SevenNet-l3i5 (machine-learned potential) gives ordered Sn0.1Si0.9 (I-4m2, #119) a C44 of 45.86 GPa, a Voigt-Reuss-Hill Poisson ratio ν_VRH of 0.280, a theoretical Vickers hardness (H_v, empirical model) of 6.109 GPa, a longitudinal acoustic velocity (polycrystalline average) of 6.838 km/s, a transverse acoustic velocity v_T in polycrystalline form of 3.779 km/s and a Debye temperature Θ_D from the average sound velocity of 448.9 K.
WC gives fcc Cu a C44 of 88.13 GPa, a Voigt-Reuss-Hill Poisson ratio ν_VRH of 0.345, a longitudinal acoustic velocity (polycrystalline average) of 5.098 km/s, a transverse acoustic velocity v_T in polycrystalline form of 2.482 km/s and a Debye temperature Θ_D from the average sound velocity of 367.8 K. When it is measured, the C44 is 75 GPa (cubic, single crystal, 298 K), the Poisson's ratio is 0.35 (298 K), the longitudinal speed of sound is 4660 m/s (ultrasonic), the transverse speed of sound is 2.31 km/s (298 K, isotropic medium value) and the Debye temperature is 315 K (3-layer polytype, calorimetric, Debye curve matched to heat capacity at half of 3R).
PET-OMAD-S+D3(BJ) (machine-learned potential) gives ordered Ge1.5Sn1.5N4 (P-6, #174) a C44 of 51.03 GPa, a Voigt-Reuss-Hill Poisson ratio ν_VRH of 0.256, a theoretical Vickers hardness (H_v, empirical model) of 8.492 GPa, a longitudinal acoustic velocity (polycrystalline average) of 5.374 km/s, a transverse acoustic velocity v_T in polycrystalline form of 3.076 km/s and a Debye temperature Θ_D from the average sound velocity of 425.3 K.
EAM (force field) predicts that FeNi2Cu (R3m) has a C44 of 50.76 GPa, a Voigt-Reuss-Hill Poisson ratio ν_VRH of 0.319, a longitudinal acoustic velocity (polycrystalline average) of 5.106 km/s, a transverse acoustic velocity v_T in polycrystalline form of 2.633 km/s and a Debye temperature Θ_D from the average sound velocity of 390.8 K.
PET-OMat-S (machine-learned potential) gives C6 Pb1 Si5 (P3m1, #156) a C44 of 107.2 GPa.
PET-MAD-S 1.6 (machine-learned potential) predicts that C2 Si1 Ta1 (P3m1, #156) has a C44 of 71.25 GPa, a Voigt-Reuss-Hill Poisson ratio ν_VRH of 0.304, a longitudinal acoustic velocity (polycrystalline average) of 6.551 km/s, a transverse acoustic velocity v_T in polycrystalline form of 3.478 km/s and a Debye temperature Θ_D from the average sound velocity of 501.2 K.
PET-OMat-S (machine-learned potential) gives C1 Ge3 Nb1 Si3 (R3m, #160) a C44 of 22.59 GPa, a Voigt-Reuss-Hill Poisson ratio ν_VRH of 0.393, a longitudinal acoustic velocity (polycrystalline average) of 4.793 km/s, a transverse acoustic velocity v_T in polycrystalline form of 2.016 km/s and a Debye temperature Θ_D from the average sound velocity of 255.8 K.
GFN1-xTB (tight binding) gives IrCo3Si4 (R3) a C44 of 67.26 GPa, a Voigt-Reuss-Hill Poisson ratio ν_VRH of 0.337, a longitudinal acoustic velocity (polycrystalline average) of 5.629 km/s, a transverse acoustic velocity v_T in polycrystalline form of 2.790 km/s and a Debye temperature Θ_D from the average sound velocity of 403.2 K.
PET-OMat-S (machine-learned potential) predicts that Al3 As3 Mn6 Zr1 (P-6m2, #187) has a C44 of 82.17 GPa, a Voigt-Reuss-Hill Poisson ratio ν_VRH of 0.219, a longitudinal acoustic velocity (polycrystalline average) of 6.349 km/s, a transverse acoustic velocity v_T in polycrystalline form of 3.807 km/s and a Debye temperature Θ_D from the average sound velocity of 517.5 K.
PET-OMat-S (machine-learned potential) gives Co3Ag3Sb2 (P4mm) a C44 of 19.14 GPa.
PET-OMat-S (machine-learned potential) gives Al1 La2 O6 Ru1 (P4/mmm, #123) a C44 of 30.35 GPa, a Voigt-Reuss-Hill Poisson ratio ν_VRH of 0.355, a longitudinal acoustic velocity (polycrystalline average) of 6.133 km/s, a transverse acoustic velocity v_T in polycrystalline form of 2.907 km/s and a Debye temperature Θ_D from the average sound velocity of 427.3 K.
PET-OMat-S (machine-learned potential) predicts that As1 B2 Sb1 (P-4m2, #115) has a C44 of 109.0 GPa, a Voigt-Reuss-Hill Poisson ratio ν_VRH of 0.164, a theoretical Vickers hardness (H_v, empirical model) of 14.06 GPa, a longitudinal acoustic velocity (polycrystalline average) of 6.424 km/s, a transverse acoustic velocity v_T in polycrystalline form of 4.074 km/s and a Debye temperature Θ_D from the average sound velocity of 527.7 K.